Simulation summary

MnS₂ (space group P3̄m1, trigonal); DFT-LDA; near-Fermi-level density of states (DOS, window half-width ≈ 0.2 eV) 0.734 states/eV per atom; mean magnitude of the group velocity on the Fermi surface 3.108 10⁵ m/s; spin polarization around the Fermi energy -28.11 %; maximum atom-resolved spin moment 2.258 μ_B; magnetocrystalline anisotropy energy (positive for an easy axis) -0.074 meV atom⁻¹; Ku -0.793 MJ/m³ [lab value: MnS2 (Pa-3): ordered moment 5 μB (for Mn, 4.2 K)]
AuRhNb(110) slab (space group I4mm, tetragonal), 9.5 Å thick layer; DFT-LDA; near-Fermi-level density of states (DOS, window half-width ≈ 0.2 eV) 0.617 states/eV per atom
SnTe₅, (100) surface slab, ≈11 Å thick, Te → Se substitution at the outermost Te sites; PBEsol+SOC; near-Fermi-level density of states (DOS, window half-width ≈ 0.2 eV) 0.564 states/eV per atom
InCo₂Hf₂(100) slab (space group P4/mbm, tetragonal), 7.1 Å thick layer; r2SCAN+rVV10; near-Fermi-level density of states (DOS, window half-width ≈ 0.2 eV) 0.743 states/eV per atom
NiNbGe(001) slab (space group I4/mmm, tetragonal), 6.4 Å thick layer; HSE; near-Fermi-level density of states (DOS, window half-width ≈ 0.2 eV) 0.254 states/eV per atom
YbPdPb (space group P-62m); r²SCAN (remark: doubtful); near-Fermi-level density of states (DOS, window half-width ≈ 0.2 eV) 2.708 states/eV per atom
ScRhSi3 (space group Cmmm), (100) surface, 7.8 Å film; HSE12s; near-Fermi-level density of states (DOS, window half-width ≈ 0.2 eV) 0.358 states/eV per atom
ZnAu₂Ca₂(100) slab (space group P4/mbm, tetragonal), 7.3 Å thick layer; MS0 (remark: doubtful); near-Fermi-level density of states (DOS, window half-width ≈ 0.2 eV) 0.616 states/eV per atom
AlHf₆As₂(101̄0) slab (space group P6̄2m, hexagonal), 18.8 Å thick layer; HSE; near-Fermi-level density of states (DOS, window half-width ≈ 0.2 eV) 0.456 states/eV per atom
PtNbGe(112̄0) slab (space group P6̄m2, hexagonal), 8.6 Å thick layer; r²SCAN; near-Fermi-level density of states (DOS, window half-width ≈ 0.2 eV) 0.520 states/eV per atom
AlAgAuY(110) slab (space group F4̄3m, cubic), 4.8 Å thick layer; TASK (remark: doubtful); near-Fermi-level density of states (DOS, window half-width ≈ 0.2 eV) 0.291 states/eV per atom
NbVMo2B4 (space group Amm2); r²SCAN; near-Fermi-level density of states (DOS, window half-width ≈ 0.2 eV) 0.424 states/eV per atom
NiRh₄(110) slab (space group I4/m, tetragonal), 12.5 Å thick layer; HSEsol; near-Fermi-level density of states (DOS, window half-width ≈ 0.2 eV) 1.022 states/eV per atom
FeCuSb (space group P4/nmm, tetragonal); HSE; near-Fermi-level density of states (DOS, window half-width ≈ 0.2 eV) 0.208 states/eV per atom; spin polarization around the Fermi energy 19.27 %; maximum atom-resolved spin moment 2.983 μ_B [lab value: ordered moment 1.5 μB (for Fe, neutron powder diffraction)]
Mg5Rh6Bi, (010) film, about 13 Å thick ({110} on the underlying cubic axes), with Zn for the outermost Mg; HSEsol; near-Fermi-level density of states (DOS, window half-width ≈ 0.2 eV) 0.317 states/eV per atom
CoNi, (001) film, about 8 Å thick ({10-11} on the underlying hexagonal axes), with Fe for the outermost Co; vdW-DF; near-Fermi-level density of states (DOS, window half-width ≈ 0.2 eV) 1.228 states/eV per atom; spin polarization around the Fermi energy -74.42 %; maximum atom-resolved spin moment 2.819 μ_B
Cu₂AuY₃Mg₃ (space group P6̄2m, hexagonal); HSE12; near-Fermi-level density of states (DOS, window half-width ≈ 0.2 eV) 0.660 states/eV per atom
La6GaSn2 (space group P-62m), (10-10) surface, 7.1 Å film; HSE; near-Fermi-level density of states (DOS, window half-width ≈ 0.2 eV) 1.075 states/eV per atom
NaCl-type GaTe(110) slab, 10.2 Å thick layer; r²SCAN; near-Fermi-level density of states (DOS, window half-width ≈ 0.2 eV) 0.401 states/eV per atom
MoTiN₂(101̄0) slab (space group P3̄m1, trigonal), 4.9 Å thick layer; DFT-LDA; near-Fermi-level density of states (DOS, window half-width ≈ 0.2 eV) 0.553 states/eV per atom
Ru₃Zr₂Hf(101̄0) slab (space group P3̄m1, trigonal), 7.9 Å thick layer; WC; near-Fermi-level density of states (DOS, window half-width ≈ 0.2 eV) 0.570 states/eV per atom
RhRu₄Ti₅ (space group P4/mmm, tetragonal); HSE12; near-Fermi-level density of states (DOS, window half-width ≈ 0.2 eV) 0.254 states/eV per atom
RhHfSi(100) slab (space group Pnma, orthorhombic), 12.9 Å thick layer; GGA-PBEsol; near-Fermi-level density of states (DOS, window half-width ≈ 0.2 eV) 0.667 states/eV per atom
MgCaBa₃ (space group Cmcm, orthorhombic); HSE; near-Fermi-level density of states (DOS, window half-width ≈ 0.2 eV) 1.160 states/eV per atom
RhCu2Al3 (space group P-3m1), (11-20) surface, 6.3 Å film; HISS; near-Fermi-level density of states (DOS, window half-width ≈ 0.2 eV) 0.300 states/eV per atom
Pd₅Te₂(100) slab (space group C2/m, monoclinic), 12.4 Å thick layer; HSE (remark: doubtful: the cells may differ in a second way, such as a distortion that only some of them made, so their differences needn't come from the stated change); near-Fermi-level density of states (DOS, window half-width ≈ 0.2 eV) 0.469 states/eV per atom
TiRu5Si4 (space group P4/mmm), (101) surface, 5.8 Å film; GGA-PBEsol; near-Fermi-level density of states (DOS, window half-width ≈ 0.2 eV) 0.702 states/eV per atom
Sn₃Y, (111) surface slab, ≈11 Å thick, Sn → Pd substitution at the outermost Sn sites; AM05 (remark: doubtful); near-Fermi-level density of states (DOS, window half-width ≈ 0.2 eV) 0.295 states/eV per atom
MnAu2Ga (space group Fm-3m), (110) surface, 6.7 Å film; r²SCAN; near-Fermi-level density of states (DOS, window half-width ≈ 0.2 eV) 0.385 states/eV per atom; spin polarization around the Fermi energy -1.69 %; maximum atom-resolved spin moment 4.457 μ_B
Sc₂Sb, (101) surface slab, ≈7 Å thick, Sc → Cu substitution at the outermost Sc sites; HSE; near-Fermi-level density of states (DOS, window half-width ≈ 0.2 eV) 0.245 states/eV per atom
AlAgZr(110) slab (space group Cmcm, orthorhombic), 9.1 Å thick layer; GGA-PBEsol; near-Fermi-level density of states (DOS, window half-width ≈ 0.2 eV) 0.776 states/eV per atom
Cu2SnBi (space group P-3m1); r²SCAN; near-Fermi-level density of states (DOS, window half-width ≈ 0.2 eV) 0.379 states/eV per atom